compound; space group; case; lab value; method; remark; result
Hf3S2Se6Zr; -; 2D sheet; -; rev-vdW-DF2; -; ΔHf -1.42 eV per atom
Co2Fe2NiPt; Amm2, #38; -; -; GGA-PBE; -; calculated bandgap energy 0.00 eV
wurtzite GaAs; P63mc; neutral Ga-on-As antisite, 36-atom cell; -; GGA-PBEsol; -; "mean radial displacement of the defect's first coordination shell (positive outward) -0.012 Å; maximum atomic displacement in the host lattice 0.062 Å"
monoclinic HfO2; -; -; band gap 5.7 eV (monoclinic); GGA-PBEsol; -; calculated bandgap energy 3.90 eV
C2HfTi; R-3m, #166; substitutional phosphorus impurity at the carbon site (PC), 1 out of 14; -; r²SCAN; -; average DOS within approximately ±0.4 eV of the Fermi level 0.150 states/eV per atom
AlGaInSb3; P1, #1; neutral gallium-on-indium antisite (GaIn) (site 1 of 2), 24-atom supercell, referenced to the pure elements; -; SCAN; doubtful: it includes the strain energy of another functional's geometry; formation enthalpy 0.13 eV
TiMn2Sn; Ama2; -; -; GGA-PBEsol; -; "a-axis lattice constant 4.424 Å; unit-cell edge length b 9.867 Å; cell length c 5.312 Å; density 7.918 g/cm³; average distance from each atom to its closest neighbor 2.498 Å; smallest interatomic separation 2.391 Å"
Co; Fm-3m, #225; (110) facet, 5.0 Å slab; Co (fcc, Fm-3m): work function 5 eV; GGA-PBE; -; work function φ 4.38 eV
PbS2; I4/mcm, #140; substitutional phosphorus impurity at the sulfur site (PS), 1 out of 16; -; GGA-PBEsol; -; "a-axis lattice constant 6.045 Å; cell length c 7.489 Å; mean separation between the doped site and its nearest neighbour (NN) 2.106 Å; relative change in volume per atom -0.241 %"
AlInO6Y2; R3, #146; -; -; HSE06@PBE; -; calculated bandgap energy 5.47 eV
SnGeSi2O8; Pm; -; -; GGA-PBEsol; -; bulk modulus K 246 GPa
Ir3O8W; Immm, #71; -; -; BLYP; -; average DOS within approximately ±0.4 eV of the Fermi level 0.465 states/eV per atom
ZrTiSi4; Amm2; (010) surface, 7.2 Å film; -; GGA-PBE; -; average DOS within approximately ±0.2 eV of the Fermi level 0.703 states/eV per atom
SeSn2Te; R-3m, #166; (11-20) facet, 8.8 Å slab; -; GGA-PBE; -; γ_surf 0.19 J m⁻²
CGe3Si4; P-43m, #215; neutral germanium vacancy (VGe), 32 atoms per supercell; -; GGA-PBE; -; "mean radial displacement of the defect's first coordination shell (positive outward) -0.414 Å; maximum atomic displacement in the host lattice 0.467 Å"
CdMgAlGa3O8; R3m; -; -; SevenNet-0 (machine-learned potential); -; "GH 58.29 GPa; Hill-averaged Young's modulus 156.2 GPa; ω_max(Γ) of the simulation cell 737.8 cm⁻¹; mixing energy relative to CdMgGa4O8 and CdMgAl4O8 in the F-43m structure 1.348 meV per atom; Poisson's ratio (Hill) 0.340; polycrystalline longitudinal sound velocity 6.698 km/s"
alpha-C2N3Rb; -; (100) facet, 8.6 Å slab; -; PW91; -; calculated lowest direct bandgap 4.541 eV
AlMo3; Immm, #71; -; AlMo3 (Pm-3n): band gap 0 eV (a metal, no gap); GGA-PBEsol; -; calculated bandgap energy 0.00 eV
Ba3Nb2O9Sr; P-3m1, #164; -; -; GGA-PBEsol; -; "calculated largest eigenvalue gap in the neighborhood of the Fermi level 2.924 eV; calculated HOMO-LUMO gap 2.924 eV"
zinc-blende SZn; -; neutral zinc vacancy (VZn), 32 atoms per supercell; -; r²SCAN; doubtful: the moment doesn't fit the electron count, so bands are partly filled on this k-mesh; "net magnetic moment of the simulation cell (spin only) 0.883 μ_B; maximum local spin moment 0.088 μ_B"
Al2O3; R3m, #160; (11-20) facet, 7.6 Å slab; bulk Al2O3 (α, R-3c): band gap 8.7 eV (single crystal); LDA; -; calculated bandgap energy 3.17 eV
Ba3KO9Ru2; P63/mmc, #194; neutral ruthenium vacancy (VRu), 30 atoms per supercell; -; GGA-PBE; doubtful; net magnetic moment of the simulation cell (spin only) 7.997 μ_B
Ga3SbS4; I4/mmm; (100) surface, 13.5 Å film; -; GGA-PBEsol; -; γ_surf 0.23 J m⁻²
Co3Pd2; C2/m, #12; -; -; RPBE; -; net magnetization 1.19 μB per atom
HfO8Sn2Zr; Pmm2, #25; -; -; GGA-PBEsol; -; "average ε∞ 3.087; orientationally averaged refractive index in the long-wavelength limit 1.757"
MgCdS2; R-3m; neutral O interstitial, 28-atom cell; -; r²SCAN; -; maximum atomic displacement in the host lattice 0.693 Å
FeNi3; I4/mmm, #139; -; FeNi3 (phase not stated): ordered moment 2.97 μB (for Fe, ordered alloy, order about 0.9 assumed, neutron diffraction); GGA-PBE; -; "average DOS within approximately ±0.2 eV of the Fermi level 1.016 states/eV per atom; mean magnitude of the group velocity on the Fermi surface 2.352 10⁵ m/s; spin polarisation near the Fermi level -68.64 %; maximum local spin moment 2.828 μ_B"
BiCdClS2; Pnma, #62; (001) facet, 6.3 Å slab; -; LDA; -; VBM depth below vacuum 5.63 eV
HfO9Sr3Ti2; P4/mmm, #123; substitutional barium impurity at the strontium site (BaSr) (site 2 of 2), 1 out of 6; -; GGA-PBE; -; "a-axis lattice constant 4.040 Å; cell length c 12.02 Å; mean dopant-site bond length (CN = 12) 2.855 Å; relative change in volume per atom 1.083 %"
β-GaSe; P63/mmc, #194; substitutional silicon impurity at the gallium site (SiGa), -0.8% (0001) epitaxial strain, dopant fraction 1/16; -; MACE-MPA-0+D3(BJ) (machine-learned potential); -; substitution energy E_sub 0.74 eV
Co6GeSi5Zr; P6mm, #183; -; -; PET-OMat-S (machine-learned potential); -; "GH 120.7 GPa; Hill-averaged Young's modulus 299.9 GPa; ω_max(Γ) of the simulation cell 469.6 cm⁻¹; mixing energy relative to ZrCo6Ge6 and ZrCo6Si6 in the P6/mmm structure -7.604 meV per atom; Poisson's ratio (Hill) 0.243; polycrystalline longitudinal sound velocity 7.193 km/s"
NbWSe3Te; P3m1; -; -; PBE+D3(BJ); doubtful; average DOS within approximately ±0.4 eV of the Fermi level 0.482 states/eV per atom